* Br1 H1 Hf1 S1 (R3m), nanosheet, 2 layers: DFT (LDA) computed band-gap energy 0.67 eV
* Ge2 Pt5 Si3 Ti5 (Imm2): hybrid DFT (HSE06) E<sub>f</sub> -1.09 eV/atom
* S7 Sn3 Te1 Zr1 (P3m1), neutral Te-on-Sn antisite (TeSn) (site 3 of 3), 36-atom cell, from the pure elements: rVV10 defect formation enthalpy ΔH<sub>f</sub> 1.42 eV
* M'-YTaO<sub>4</sub> (P2/c), Sc incorporated on the Y sublattice (ScY), 1 in 4: DFT (r2SCAN) substitutional energy 0.93 eV
* Ag3 Ga2 Sc2 (C2/m), Hg incorporated on the Ga sublattice (HgGa), 1 in 8: DFT (PBEsol) electronic DOS in a window of about ±0.4 eV centered on the Fermi energy 0.575 states/eV per atom
* Ba5SSe4 (Immm), (100) surface, 4.6 Å film: HISS computed band-gap energy 3.47 eV
* paramontroseite VO<sub>2</sub>: DFT (r2SCAN) cell parameter a 9.289 Å, b 2.835 Å, cell parameter along the c axis 4.807 Å [experiment: a = 9.446 Å (quoted from Muller and Joubert, on the paper's own axes)]
* O6 Pb1 Sr1 Te1 (P312), neutral native Sr interstitial (Sr<sub>i</sub>), 27-atom cell: hybrid DFT (HSE06) computed largest energy gap near the Fermi level 2.204 eV, computed HOMO-LUMO gap 2.204 eV
* Sr2ScNbO6 (P21/c), (010) surface, 11.4 Å film: DFT (PBEsol) surface energy γ 1.23 J/m2
* stannite Ag<sub>2</sub>CdGeSe<sub>4</sub>, (100) surface plane, 11.7 Å film: DFT (PBEsol) electron affinity 5.05 eV
* Co1 Ir3 Ti2 (Pmn2<sub>1</sub>): DFT (PBEsol) volume per atom 13.7 Å^3/atom
* Co2 Ga4 Ir1 Ni1 (R-3m): r2SCAN+rVV10 magnetization M 0.27 μ_B/atom